Calculated properties

Calculations on N2O (space group Pnma) (at 2 GPa) with HSE06+D3 yield a computed VBM–CBM gap of 7.45 eV.
With DFT (r2SCAN), we obtain for AgAuZnSiS4 (space group I-4) (+1% biaxial strain in the (001) plane) a computed VBM–CBM gap of 1.23 eV.
With MVS, we obtain for HgTl2PbBr4 (space group C2/m) (-1.5% biaxial strain in the (100) plane, other dimensions held) a computed VBM–CBM gap of 1.50 eV.
With HSEsol, we obtain for TiZr₃S₄Se₄ (space group P3m1) ([11̄00] axis strained uniaxially by -1%) a computed VBM–CBM gap of 0.73 eV.
With vdW-DF2, we obtain for CdBr₃ (space group C2) (remark: doubtful: it relaxed to a cell whose proportions differ from the given one's by over 8%) a computed VBM–CBM gap of 1.59 eV.
With MACE-MPA-0 (machine-learned potential), we obtain for Ta₃W₂Mo₃ (space group Immm) (uniaxial strain ∥ [010]: +2.4%, transverse dimensions constant) a strain energy E_s of 12.70 meV per atom and a uniaxial stress (tension positive) of 9.834 GPa.
Calculations on KNa₂YCl₆ (space group R3) with MACE-MPA-0 (machine-learned potential) yield an E_f of -2.17 eV atom⁻¹.
With RS-DDH, we obtain for BiMoN₃ (space group Ama2) a computed VBM–CBM gap of 1.17 eV.
With WC, we obtain for Y₄ZrN₅ (space group I4/m) a density of states N(E) averaged over approximately E_F ± 0.2 eV of 0.147 states/eV per atom.
When unstrained Ag (P63/mmc) is measured, the volume is 18.04 Å³/atom (diffraction). With MACE-MPA-0 (machine-learned potential), we obtain for 4H-Ag (space group P63/mmc) (-1% uniaxial strain along [0001]) an average volume per atom of 17.9 A^3/atom.
With SCAN+rVV10, we obtain for Mo₂W₃Ni (space group Amm2) (at 8 GPa) a density of states N(E) averaged over approximately E_F ± 0.2 eV of 1.073 states/eV per atom.
With hybrid DFT (HSE06), we obtain for LaAg₅ (space group F4̄3m) a density of states N(E) averaged over approximately E_F ± 0.2 eV of 0.479 states/eV per atom.
Calculations on Sn₄Si₂TeSe (space group P6̄m2) with HSE12 yield an average volume per atom of 24.6 A^3/atom.
Calculations on VNi₂Si₃ (space group R3m) with PET-OMat-S (machine-learned potential) yield a lowest optical-branch frequency at the BZ center (negative for an imaginary mode) of 115.2 cm⁻¹.
Calculations on Mn₂FeRh₂CoAl₂ (space group P4̄m2) with PET-OMat-S (machine-learned potential) yield an elastic stiffness constant C44 of 117.3 GPa, a Poisson's ratio ν_H in the Hill approximation of 0.265, a longitudinal wave speed c_L in a polycrystal of 5.874 km/s, a transverse elastic wave velocity in the polycrystal of 3.320 km/s and a Debye temperature derived from elastic moduli of 472.0 K.
With BEEF-vdW, we obtain for TaSn₂PtTe₈ (space group P3m1) a density of states N(E) averaged over approximately E_F ± 0.4 eV of 0.499 states/eV per atom.
With DFT (r2SCAN), we obtain for Rb4HfS4 (space group I-42m) an E_f of -1.51 eV atom⁻¹.
Calculations on kawazulite (Bi₂Te₂Se) ([11̄00] axis strained uniaxially by +1.5%) with r2SCAN+D3(BJ) yield an average volume per atom of 33.1 A^3/atom.
With DFT (PBEsol), we obtain for NaSbV₄O₁₂ (space group P1̄) (under biaxial strain of +2% in the (001) plane) a lattice parameter along the a axis of 5.487 Å, a lattice parameter b of 7.302 Å, a lattice parameter c of 7.175 Å, a crystallographic density D_x of 3.405 g/cm3, a mean NN distance of 1.774 Å and a shortest bond length from Sb to its first coordination sphere of 2.210 Å.
Calculations on SrIr₂Si₂ (space group I4/mmm) ([100] axis strained uniaxially by -3%) with hybrid DFT (HSE06) yield a computed VBM–CBM gap of 0.00 eV.
Experimentally, unstrained La2O3 (P-3m1) has a static permittivity of 30 (approximate value). Calculations on hexagonal La₂O₃ (under biaxial strain of -2% in the (112̄0) plane) with DFT (PBEsol) yield a static dielectric constant κ of 24.6.
Calculations on CrPt5 (space group Pm) with PBEsol+DMFT yield a computed VBM–CBM gap of 0.00 eV.
Calculations on YSc₄N₅ (space group R3̄m) ([11̄00] axis strained uniaxially by -1%) with DFT (r2SCAN) yield a computed minimum direct energy gap of 1.153 eV.
With rMS-RPBEl, we obtain for CoPtAgCu (space group Pmm2) (remark: doubtful: it includes the strain energy of another functional's geometry) an E_f of 0.09 eV atom⁻¹.